Compound, Space group, System, Theory, Remark, Result, expt.
AgInSn, #8, -, PET-OMat-S (machine-learned potential), -, compression modulus 46 GPa, -
ZrSiO4, #65, -, B3LYP, -, "calculated direct gap E_g,dir 3.465 eV", -
Cd3ZnS2Se2, Pm, "+2.4% biaxial strain in the (001) plane, other dimensions held", SevenNet-0 (machine-learned potential), -, E(ε) − E(0) 10.19 meV per atom; direction-averaged in-plane stress σ_ip (positive for tension) 2.461 GPa, -
InAlN2, P3m1, -, DFT (PBEsol), without LO-TO splitting, top zone-centre optical mode 707 cm⁻¹, -
Sr2RuNbO6, #123, +2% equibiaxial strain in (001), DFT (PBE), -, V/N 13.4 Å^3/atom, -
HfSi, #65, -, DFT (PBE), -, mean density of states in a window of roughly ±0.2 eV centred on E_F 0.396 states/eV per atom; mean Fermi velocity ⟨v_F⟩ 5.355 10⁵ m/s, -
LuGe2, #65, +2% equibiaxial strain in (100), rev-vdW-DF2, doubtful: the cell isn't fully relaxed, V/N 20.8 Å^3/atom, -
MgTiCo6C2, #123, -, MACE-MPA-0 (machine-learned potential), -, V/N 10.6 Å^3/atom, -
YSc3O6, #146, +1.6% [0001] uniaxial strain, DFT (PBE), doubtful, directional harmonic mean hole mass ⟨1/m_h*⟩⁻¹ 1.994 m_0, -
ZrNbN2, #123, -, DFT (PBE), -, V/N 11.6 Å^3/atom, -
Ru3Ni, #71, P = 1.5 GPa, vdW-DF-cx, -, mean density of states in a window of roughly ±0.2 eV centred on E_F 1.143 states/eV per atom; mean Fermi velocity ⟨v_F⟩ 3.406 10⁵ m/s, -
Ta3Al5, Pmmm, -, DFT-LDA, -, mean density of states in a window of roughly ±0.2 eV centred on E_F 0.503 states/eV per atom, -
Cs2CrGe3O9, #2, -, r2SCAN meta-GGA, -, magnetic moment per atom 0.13 Bohr magnetons per atom, -
LaGaSe3, #167, -, DFT (PBEsol), -, calculated electronic band gap 0.00 eV, -
BiGa2N3, P3m1, on the lattice of InGa2N3, PET-OMat-S (machine-learned potential), without LO-TO splitting, top zone-centre optical mode 735 cm⁻¹, -
InGaAlP3, #44, -, DFT (PBE), -, electron band mass 0.13 m_0, -
Zn4SO7, #216, -, PET-MAD-S 1.6 (machine-learned potential), -, lowest optical-branch frequency at the BZ center (negative for an imaginary mode) -46.15 cm⁻¹, -
ordered In0.6Ga0.4P, #160, -, GFN1-xTB (tight binding), -, V/N 24.6 Å^3/atom, -
Nb2Se5, #10, -, TPSS, doubtful: it includes the strain energy of another functional's geometry, E_form -0.42 eV atom⁻¹, -
MnHg, #221, lattice fixed to that of MnZn, DFT (PBEsol), -, mean nearest-neighbour (NN) spacing 2.547 Å; mean bond length between the Hg site and its 8 nearest neighbours 2.547 Å, -
monoclinic HfO2, -, -, PET-OMAD-S (machine-learned potential), -, V/N 11.3 Å^3/atom, volume = 11.53 Å³/atom (diffraction)
CoCuAl4, #123, -, DFT (PBE), -, mean density of states in a window of roughly ±0.2 eV centred on E_F 0.495 states/eV per atom, -
Li2TaNbO6, R-3, +4.5% shear strain between [11-20] and [1-100], HSE06@PBE, -, "calculated direct gap E_g,dir 4.751 eV", -
Zn2Cd2SeTe3, #160, -, rev-vdW-DF2, -, "calculated direct gap E_g,dir 0.310 eV", -
delta′-NbN, P63/mmc, -, PET-OMAD-S (machine-learned potential), -, lowest optical-branch frequency at the BZ center (negative for an imaginary mode) 185.5 cm⁻¹, -
SnGeSi2O8, #71, P = 6 GPa, HSE06@PBE, -, calculated electronic band gap 4.73 eV, -
MnFe, #221, +3% [111] uniaxial strain, MACE-MPA-0 (machine-learned potential), -, "E(ε) − E(0) 8.861 meV per atom; σ (uniaxial, tension positive) 8.203 GPa", -
Pd6GeSi2, #189, -, DFT (PBE), -, E_form -0.61 eV atom⁻¹, -
Y2PTe2Se, #164, -, DFT (PBE), -, mean density of states in a window of roughly ±0.2 eV centred on E_F 1.182 states/eV per atom, -
Ru, Im-3m, -, GFN1-xTB (tight binding), -, V/N 15.2 Å^3/atom, Ru (P63/mmc): volume = 13.55 Å³/atom (diffraction)
MnFePtNi, #47, -, PET-OMat-S (machine-learned potential), -, G_Hill 71.02 GPa; Young's modulus E in the Hill approximation 175.3 GPa, -
HfZrSnO6, #156, P = 15 GPa, DFT (PBEsol), -, electron band mass 0.78 m_0, -